In experiments on MgTi2O5 (Cmcm), the bulk modulus is 165 GPa (karrooite, pseudobrookite type, ordered cations, isothermal, K' fixed at 4, high-pressure X-ray diffraction). According to r2SCAN+D3, karrooite (magnesium dititanate) [Cmcm] has a bulk modulus of 181 GPa. Experiment gives ScNi (Pm-3m) a = 3.171 Å (polycrystal, X-ray diffraction). At the LDA level, ScNi [Pm-3m] shows a cell length a of 3.082 Å. As measured, MnF2 (P42/mnm) has a refractive index of 1.476 (rutile, single crystal) and a size of the birefringence of 0.029 (at 632 nm). At the HSE06+D3 level, rutile manganese(II) fluoride [P4_2/mnm] (remark: D3 may have made this false; of the electrons alone, at long wavelengths) shows an index of refraction of 1.51 and an optical anisotropy Δn of 0.0263. In experiments on NiTiO3 (R-3), the highest zone-centre phonon is 705 cm⁻¹ (powder, Raman spectroscopy). According to LAK, ilmenite NiTiO3 [R-3] (remark: without LO-TO splitting) has a maximum zone-center phonon frequency (no LO-TO splitting) of 699 cm-1. According to SCAN, Nb2C (diniobium carbide) [Pnma] has a volume per atom of 14.0 Å³ per atom. Experimentally, TlI (Pm-3m) has a = 4.198 Å (CsCl type). According to revPBE, CsCl-type thallium iodide [Pm-3m] has a cell length a of 4.398 Å. When Co2TiGa (Fm-3m) is measured, a = 5.85 Å. At the revPBE+D3 level, Co2TiGa [Fm-3m] shows a cell length a of 5.737 Å. Measurements on Cr2O3 (R-3c) find a C33 of 362 GPa (eskolaite, 298 K) and a C44 of 159 GPa (single crystal). According to r2SCAN+rVV10, Cr2O3 (chromia) [R-3c] has a C33 of 362 GPa, a C44 of 158 GPa and a C66 of 107 GPa. At the HSE06+D3 level, RuO2 (ruthenium dioxide) [P4_2/mnm] (remark: the highest polar mode's) shows a zone-center TO phonon frequency of 660 cm-1. Measurements on GaP (F-43m) find a = 5.451 Å (zincblende, 298 K). According to PBE, zinc-blende gallium phosphide [F-43m] has a cell length a of 5.506 Å. Experiment gives Li2In2GeSe6 (Cc) a band gap of 2.3 eV (powder). According to HSEsol, Li2In2GeSe6 [Cc] has a calculated direct band gap of 2.08 eV. In experiments on KZnF3 (Pm-3m), a = 4.05 Å. At the r²SCAN level, perovskite potassium zinc fluoride shows a cell length a of 4.049 Å. As measured, TlS (I4/mcm) has a band gap of 0.9 eV. According to DD-RSH-CAM with spin-orbit coupling, TlSe-type thallium monosulfide (lattice parameters and atomic positions from r2SCAN+rVV10) has a calculated bandgap of 1.16 eV. When TiOBr (Pmmn) is measured, the optical gap is 2.0 eV (roughly, between 4 and 300 K, by optical transmittance, on a single crystal). At the G0W0 from r2SCAN+U with spin-orbit coupling level, TiOBr (titanium oxybromide) [Pmmn] (structure optimized with r2SCAN+rVV10+U) shows a calculated bandgap of 2.07 eV. Experimentally, CoAl (Pm-3m) has a Young's modulus of 294 GPa (B2). At the PBE level, B2 CoAl [Pm-3m] shows an isotropic shear modulus of 119 GPa, a polycrystalline Young's modulus E of 292 GPa, an orientation-averaged Poisson's ratio of 0.230, a C11 of 302 GPa, a C12 of 120 GPa and a C13 of 120 GPa. In experiments on SrCu2O2 (I41/amd), the band gap is 3.3 eV (tetragonal, direct). At the r2SCAN with independent particles and HSE06's gap, where absorption reaches 1 per μm level, SrCu2O2 [I41/amd] (on the r2SCAN structure) shows a calculated optical energy gap of 3.20 eV. As measured, Co2SiO4 (Pnma) has a = 10.296, b = 5.998, c = 4.781 Å (diffraction, on the paper's own axes). According to PBE+U, olivine cobalt orthosilicate has a cell length a of 10.436 Å, a b-axis length of 6.087 Å and a c lattice constant of 4.843 Å. At the RPBE level, Hg7InS6Cl5 [P-1] (remark: it relaxed far from the starting structure) shows a cell length a of 9.415 Å, a b-axis length of 12.790 Å, a c lattice constant of 15.336 Å, a lattice angle α of 111.51 deg, a β angle of 107.78 deg and an interaxial angle gamma of 77.53 deg. When CaMgSiO4 (Pnma) is measured, the formation enthalpy is -2251 kJ/mol, or -3.3329 eV/atom (monticellite, 298 K). According to PBE, monticellite (CaMgSiO4) [Pnma] has an enthalpy of formation of -2.95 eV/atom. According to BLYP, natrotantite (Na2Ta4O11) has an enthalpy of formation of -2.89 eV/atom. When YS (Fm-3m) is measured, a = 5.466 Å. At the r2SCAN+rVV10 level, rock-salt yttrium monosulfide shows a cell length a of 5.508 Å. In the lab, MnPd (Pm-3m) shows a volume of 15.63 Å³/atom (diffraction). At the r²SCAN level, MnPd [Pm-3m] shows a volume per atom of 14.7 Å³ per atom. When KEuPSe4 (P21/m) is measured, a = 6.847, b = 6.952, c = 9.044 Å (crystal structure refinement, on the paper's own axes). According to RPBE, KEuPSe4 [P2_1/m] has a cell length a of 7.129 Å, a b-axis length of 7.165 Å, a c lattice constant of 9.564 Å and a β angle of 106.98 deg. According to revPBE, HfAu3 [Pmmn] has a cell length a of 4.887 Å, a b-axis length of 6.145 Å and a c lattice constant of 4.981 Å. At the OFR2 level, Pd2Al [Pnma] shows a cell length a of 5.396 Å, a b-axis length of 4.051 Å and a c lattice constant of 7.781 Å. When AgInSe2 (I-42d) is measured, the formation enthalpy is -241.8 kJ/mol, or -0.6265 eV/atom. According to B3LYP, chalcopyrite AgInSe2 [I-42d] has an enthalpy of formation of -0.59 eV/atom. As measured, ZnAl2O4 (Fd-3m) has a highest zone-centre phonon of 758 cm⁻¹ (single crystal, Raman). According to BEEF-vdW, ZnAl2O4 spinel [Fd-3m] (remark: without LO-TO splitting) has a maximum zone-center phonon frequency (no LO-TO splitting) of 742 cm-1. In the lab, Cs2AgVS4 (Fddd) shows a volume of 30.87 Å³/atom (diffraction). At the MS2 level, Cs2AgVS4 [Fddd] shows a volume per atom of 31.6 Å³ per atom. When CaF2 (Fm-3m) is measured, the bulk modulus is 82 GPa. According to AM05, alpha-calcium fluoride has a bulk modulus of 81 GPa. Experimentally, Fe3P (I-4) has a = 9.108 Å (tetragonal). At the B3LYP level, schreibersite (triiron phosphide) shows a cell length a of 9.319 Å and a c lattice constant of 4.729 Å. In experiments on CeC2 (I4/mmm), a = 3.878, c = 6.488 Å. According to r2SCAN-L, tetragonal CeC2 [I4/mmm] has a cell length a of 3.836 Å and a c lattice constant of 6.402 Å. Experimentally, NdFeO3 (Pnma) has an ordered moment of 4.57 μB (for Fe, 43 K). At the PBE level, NdFeO3 [Pnma] (remark: 4f moments left out) shows a Fe spin moment of 3.56 μ_B.